{"formula": "CsCl-type MgAg", "case": "[110] axis strained uniaxially by +3%", "xc": "EAM (force field)", "strain energy Es [meV/atom]": -0.052, "longitudinal stress in uniaxial tension (+) or compression (−) [GPa]": 0.268}
{"formula": "Be2Cd2Se3Te", "sg": "P3m1, no. 156", "xc": "PBEsol", "bulk modulus K [GPa]": 57}
{"formula": "TiWCo2", "sg": "P4/mmm, no. 123", "case": "constrained to the TiWRu2 lattice", "xc": "PBE", "density of states within about 0.2 eV of the Fermi energy [states/eV per atom]": 1.006, "mean Fermi speed [10⁵ m/s]": 2.645, "spin polarization around the Fermi energy [%]": 18.03, "maximum local spin moment [Bohr magnetons]": 0.829}
{"formula": "FePt2Ni", "sg": "P4/mmm, no. 123", "case": "[001] axis strained uniaxially by -1%", "xc": "revPBE", "theoretical band-gap energy [eV]": 0.00}
{"formula": "ScGa2AlO6", "sg": "Cm, no. 8", "case": "at 5 GPa", "xc": "HSE06", "theoretical minimum direct band gap [eV]": 4.806}
{"formula": "HfGeO4", "sg": "Cmmm, no. 65", "case": "(001)-plane biaxial strain: +3%", "xc": "LDA", "strain energy Es [meV/atom]": 23.49, "half-trace of the in-plane stress tensor (compression negative) [GPa]": 11.51}
{"formula": "In2AlAs3", "sg": "I-4m2", "xc": "GLLB-SC", "theoretical band-gap energy [eV]": 0.66}
{"formula": "inverse spinel Mg2SnO4", "sg": "Imma, no. 74", "xc": "r2SCAN", "θD from elastic constants [K]": 582.7}
{"formula": "GaAlSb2", "sg": "C2/m, no. 12", "case": "(001)-plane biaxial strain: +1%", "xc": "r2SCAN", "largest Sb–ligand distance in the first coordination shell [angstrom]": 3.313, "strain perpendicular to the (001) plane [%]": -0.652}
{"formula": "Zr2TiSiO8", "sg": "Cmmm, no. 65", "xc": "rigid-ion Morse (force field)", "Hill shear modulus [GPa]": 122.9, "Hill Young's modulus EH [GPa]": 319.5}
{"formula": "TaNb2VO10", "sg": "Pm, no. 6", "xc": "PBE+U", "cell volume per atom [Å³/atom]": 13.8}
{"formula": "PbZrCSe", "sg": "R3m", "xc": "LDA", "remark": "doubtful", "density of states within about 0.2 eV of the Fermi energy [states/eV per atom]": 0.281}
{"formula": "Eu3BiSb5", "sg": "P21/m, no. 11", "xc": "PBE+U", "net spin moment [μB/atom]": 2.33}
{"formula": "CuAu-I ordered InGaAs2", "sg": "P-4m2, no. 115", "xc": "vdW-DF-C09", "lowest optical phonon frequency at Γ (imaginary shown as negative) [cm-1]": 60.36}
{"formula": "Rb2AgSbCl6", "sg": "Fm-3m, no. 225", "xc": "PBE0@PBE", "theoretical band-gap energy [eV]": 2.93}
{"formula": "MnSb2Se2Te2", "case": "two-dimensional (2D) nanosheet", "xc": "LDA", "remark": "doubtful: the gap is so narrow that the bands may be inverted", "reciprocal of the direction-averaged inverse hole effective mass [m0]": 0.382}
{"formula": "LiCo3Fe3Ge4", "sg": "R3m, no. 160", "xc": "PBE", "density of states within about 0.4 eV of the Fermi energy [states/eV per atom]": 0.846, "spin polarization around the Fermi energy [%]": -36.65, "maximum local spin moment [Bohr magnetons]": 1.896}
{"formula": "ε-FeSi", "sg": "P213, no. 198", "xc": "GW (G0W0@PBE)", "theoretical band-gap energy [eV]": 0.28, "observed": "band gap 0.07 eV (cubic B20, single crystal, infrared reflectivity)"}
{"formula": "Zr3Si3N8", "sg": "R3", "case": "-1% uniaxial strain along [0001]", "xc": "PBE", "electron effective mass m* [m0]": 0.96}
{"formula": "β-Sn", "sg": "I41/amd, no. 141", "case": "[110] axis strained uniaxially by -0.8%", "xc": "GFN1-xTB (tight binding)", "lowest optical phonon frequency at Γ (imaginary shown as negative) [cm-1]": -54.54}
{"formula": "CaMnAsBi", "sg": "I4/mmm, no. 139", "case": "+4.5% biaxial strain parallel to (001), zero out-of-plane strain", "xc": "HSE03", "remark": "doubtful: the step to a band edge, which was taken from another method's bands, may not hold here", "theoretical minimum direct band gap [eV]": 0.464}
{"formula": "HfTiTaN3", "sg": "P3m1, no. 156", "xc": "PET-OMAD-S (machine-learned potential)", "Hill shear modulus [GPa]": 135.9, "Hill Young's modulus EH [GPa]": 351.1, "elastic constant C11 [GPa]": 445.1, "elastic constant C12 [GPa]": 163.8, "elastic constant C13 [GPa]": 230.7, "elastic constant C33 [GPa]": 392.2}
{"formula": "Zr2CN", "sg": "C2/m, no. 12", "xc": "PBE", "density of states within about 0.2 eV of the Fermi energy [states/eV per atom]": 0.264}
{"formula": "LiGaS2", "sg": "R3m, no. 160", "xc": "SevenNet-0 (machine-learned potential)", "ΔHf [eV atom⁻¹]": -0.91}